O2 Zr1 [P42/nmc], at 15 GPa; GGA-PBEsol; calculated bandgap energy 3.91 eV; vs observed: O2 Zr1 (tetragonal, P42/nmc) at ambient pressure: band gap = 5.8 eV
Ba1 Cd1 Pt2 [R-3m]; PET-OMat-S (machine-learned potential); isotropic shear modulus μ (Hill approximation) 23.54 GPa; polycrystalline Young's modulus (Hill) 61.52 GPa; second-order elastic constant C11 129.9 GPa; second-order elastic constant C12 63.19 GPa; second-order elastic constant C13 10.23 GPa; second-order elastic constant C33 82.27 GPa
LiCNS [R3m]; PET-OMAD-S (machine-learned potential); isotropic shear modulus μ (Hill approximation) 7.43 GPa; polycrystalline Young's modulus (Hill) 19.33 GPa; second-order elastic constant C11 19.30 GPa; second-order elastic constant C12 9.90 GPa; second-order elastic constant C13 8.38 GPa; second-order elastic constant C33 72.72 GPa
Al2 Co1 [Cmcm]; PET-OMat-S (machine-learned potential); formation energy per atom -0.37 eV/atom
stannite Cu2HgSiTe4 [I-42m]; HSE; average volume per atom 28.2 Å³/atom
L11 PdAg [R-3m]; EAM (force field); average volume per atom 15.7 Å³/atom
F6 In1 Na1 Zr1 [P312], on the lattice of NaInTiF6; r²SCAN; calculated bandgap energy 4.34 eV
CsAuZnTe2 [Cmme]; HSE; calculated bandgap energy 2.20 eV
Ir1 Ni3 Sc2 [R-3m]; GGA-PBEsol; second-order elastic constant C33 307.9 GPa; second-order elastic constant C44 72.02 GPa; Poisson's ratio from the Hill-averaged bulk and shear moduli 0.320; longitudinal wave velocity of the polycrystalline aggregate 5.531 km s⁻¹; transverse sound velocity v_t of the polycrystalline aggregate 2.844 km s⁻¹; Debye temperature Θ_D from the average sound velocity 393.9 K
TaRuSb [F-43m]; PET-OMat-S (machine-learned potential); average volume per atom 19.7 Å³/atom
Cu4 P2 Sr1 [R-3m]; r²SCAN; lowest zone-centre optic mode frequency (negative when imaginary) 67.96 cm⁻¹
Cd2AsAt [I-42d]; r²SCAN; calculated bandgap energy 0.70 eV
Fe2Zn2OS3 [C222]; PET-OMat-S (machine-learned potential); bulk modulus B_0 83 GPa
alpha-quartz SiO2 [P3221]; DFT-LDA; average volume per atom 12.1 Å³/atom; vs observed: volume = 12.56 Å³/atom (diffraction)
La1 Li2 Na1 P2 [P-3m1]; HSE; a-axis lattice constant 4.309 angstrom; unit-cell parameter c 7.090 angstrom; volumetric mass density 3.462 g cm⁻³; average nearest-neighbor distance 2.680 angstrom
Al1 Nb1 Ti1 W1 [P4mm], at 2.5 GPa; PET-MAD-S 1.6 (machine-learned potential); lowest zone-centre optic mode frequency (negative when imaginary) 149.8 cm⁻¹
Pb2 S1 Se1 [I41/amd], at 2 GPa; HSE; a-axis lattice constant 6.006 angstrom; unit-cell parameter c 12.00 angstrom; volumetric mass density 8.064 g cm⁻³; average nearest-neighbor distance 2.947 angstrom; shortest S–X distance (X in the first shell) 2.929 angstrom; distance from sulfur to the furthest atom in its first coordination sphere 3.004 angstrom
Ca1 Rh1 Si3 [I4mm]; PBEsol+DMFT; maximum dynamically screened moment of a d shell in the paramagnetic state 0.000 Bohr magnetons; instantaneous d-shell moment (maximum over sites) 1.099 Bohr magnetons; m*/m_band 1.015
Ge2 Pb3 Sn5 [Imm2]; BEEF-vdW; average volume per atom 37.3 Å³/atom
Cd2 Hg1 Mg1 S4 [I-42m]; r2SCAN+D4; calculated E_g^dir 1.610 eV
BaSr3Mg2Sb2As2 [Cm]; r²SCAN (remark: doubtful); average high-frequency dielectric constant 8.179; n_avg (long-wavelength limit, mean over directions) 2.860
Al2In2P3Sb [Pmm2]; HSE; maximum zone-centre phonon frequency ω_max of the modelled cell 396.4 cm⁻¹; energy of mixing ΔE_mix (reference states: In4P3Sb and Al4P3Sb, both in space group Pmm2) 17.52 meV per atom
B1 LaSe; optPBE-vdW; average volume per atom 28.8 Å³/atom; vs observed: volume = 27.82 Å³/atom (diffraction)
Ba2OBrI [C2/m]; GGA-PBEsol (remark: doubtful); hole conductivity effective mass (directional harmonic mean) 5.804 m_0
La1 O3 Y1 [P3m1], -0.75% biaxial strain in the (0001) plane; r²SCAN; lattice strain perpendicular to the (0001) planes 0.866 %
K1 O2 Tl1 [P-3m1], on the lattice of KInO2; MS2; calculated E_g^dir 1.446 eV
antiperovskite Mn4N [Pm-3m], at 12 GPa; HSE03; lowest zone-centre optic mode frequency (negative when imaginary) 220.0 cm⁻¹
Cu1 Nb1 [Cmcm], on the lattice of NbIr; HSE; DOS near E_F (about ±0.2 eV) 0.679 states/eV per atom; ⟨v_F⟩ 3.476 10⁵ m/s
Fr2Li3Cl5 [C2/m]; DD-r2SCANH; calculated bandgap energy 8.08 eV
Au1 Ca1 P1 [P63/mmc]; rMS-RPBEl; formation energy per atom -0.90 eV/atom
Hg3 S5 Zn2 [Imm2]; r²SCAN; lowest zone-centre optic mode frequency (negative when imaginary) 21.55 cm⁻¹; average lattice thermal conductivity at 300 K 1.118 W/mK; κ_l,avg (300 K, no isotope scattering) 1.131 W/mK
MgHg4STe4 [I-4m2], -0.75% biaxial strain in the (001) plane; N12; calculated bandgap energy 0.00 eV